{"formula": "SiGe7", "sg": "Cm", "xc": "r2SCAN", "a [angstrom]": 14.82, "length of lattice vector b [angstrom]": 3.971, "c-axis lattice parameter [angstrom]": 6.878, "D_calc [g/cm³]": 4.970, "avg. NN distance rNN [angstrom]": 2.427, "β angle of the conventional unit cell [deg]": 117.7}
{"formula": "W2IrAg", "sg": "Pmm2, No. 25", "xc": "PBE", "D_calc [g/cm³]": 17.68, "avg. NN distance rNN [angstrom]": 2.780, "a [angstrom]": 2.784, "length of lattice vector b [angstrom]": 4.535, "c-axis lattice parameter [angstrom]": 4.968, "avg. NN distance at the Ag site (12 neighbors) [angstrom]": 2.813}
{"formula": "ordered AlP0.875As0.125", "sg": "Cm, No. 8", "xc": "GFN1-xTB (tight binding)", "GH [GPa]": 36.67, "VRH Young's modulus [GPa]": 93.51, "VRH Poisson's ratio": 0.275, "Vickers hardness (empirical model) [GPa]": 5.537, "longitudinal wave speed cL in a polycrystal [km s⁻¹]": 6.937, "polycrystalline shear wave velocity [km s⁻¹]": 3.864}
{"formula": "c-BP", "xc": "PBE", "V/N [Å³/atom]": 11.8, "measured": "volume = 11.68 Å³/atom (diffraction)"}